First-principles data

- MoVS4 [P-6m2]: rev-vdW-DF2 cell length a 3.164 Å, cell length c 12.08 Å, ρ 4.362 g/cc, average distance from each atom to its closest neighbor 2.380 Å
- ordered Sn0.375Ge0.625 [P3m1], +1% uniaxial strain parallel to [1-100]: DFT (PBE) cell length a 4.336 Å, cell length c 28.23 Å, ρ 5.232 g/cc, average distance from each atom to its closest neighbor 2.596 Å, shortest Sn–neighbor distance in the first coordination shell 2.659 Å, maximum first-shell bond length around tin 2.861 Å
- Pb2ZrSnO6 [I4mm], -0.5% (001) biaxial strain: DFT (PBE) cell length a 5.859 Å, cell length c 8.442 Å, ρ 8.256 g/cc, average distance from each atom to its closest neighbor 2.159 Å, shortest Pb–neighbor distance in the first coordination shell 2.605 Å, maximum first-shell bond length around lead 2.605 Å
- CZTSe [I-42m], -2% uniaxial strain parallel to [001]: DFT (PBEsol) cell length a 5.711 Å, cell length c 11.10 Å, ρ 5.751 g/cc, average distance from each atom to its closest neighbor 2.418 Å, shortest Se–neighbor distance in the first coordination shell 2.384 Å, maximum first-shell bond length around selenium 2.589 Å [experiment: unstrained Cu2ZnSnSe4 (stannite, I-42m): density 5.67 g/cm³ (298 K); unstrained Cu2ZnSnSe4 (I-42m): a = 5.696, c = 11.385 Å]